compound & symmetry & method & volume [Å³ per atom] & measured \\
\hline
TaPd3 & Pm-3m & r²SCAN & 15.3 & TaPd3 (I4/mmm): volume 15.01 Å³/atom (diffraction) \\
PdNb2O6 & C2/c & r2SCAN+U & 15.4 & - \\
Al$_2$Ni$_3$Ti & P$\bar{3}$m1 & r²SCAN & 12.2 & - \\
AlO$_6$Ta$_2$ & P2$_1$/c & r²SCAN & 10.7 & - \\
PbSe$_2$Sn & R$\bar{3}$m & r2SCAN+rVV10 & 27.9 & - \\
Na$_5$O$_4$Y & Immm & HSE & 14.3 & - \\
Be$_4$Ru & Cmcm & r²SCAN & 9.1 & - \\
Al$_2$InP$_3$ & Imm2 & r²SCAN & 22.1 & - \\
AsCuGeTe & Pca2$_1$ & HSE & 24.5 & - \\
AlN$_3$SiSr & P2$_1$ & r²SCAN & 12.2 & - \\
CoSb$_2$Sc$_6$ & P$\bar{6}$2m & r2SCAN+rVV10 & 21.7 & - \\
barium gallate & P6$_3$ & r²SCAN & 15.7 & - \\
chalcopyrite MgP$_2$Sn & - & r²SCAN & 25.0 & - \\
GaLaSe$_2$ & Pm & r2SCAN+rVV10 & 24.6 & - \\
Cu$_4$Ge$_4$Ho$_3$ & Immm & r²SCAN & 17.2 & volume 17.33 Å³/atom (diffraction) \\
zinc hexafluorotitanate & R$\bar{3}$ & r2SCAN+U+rVV10 & 12.2 & - \\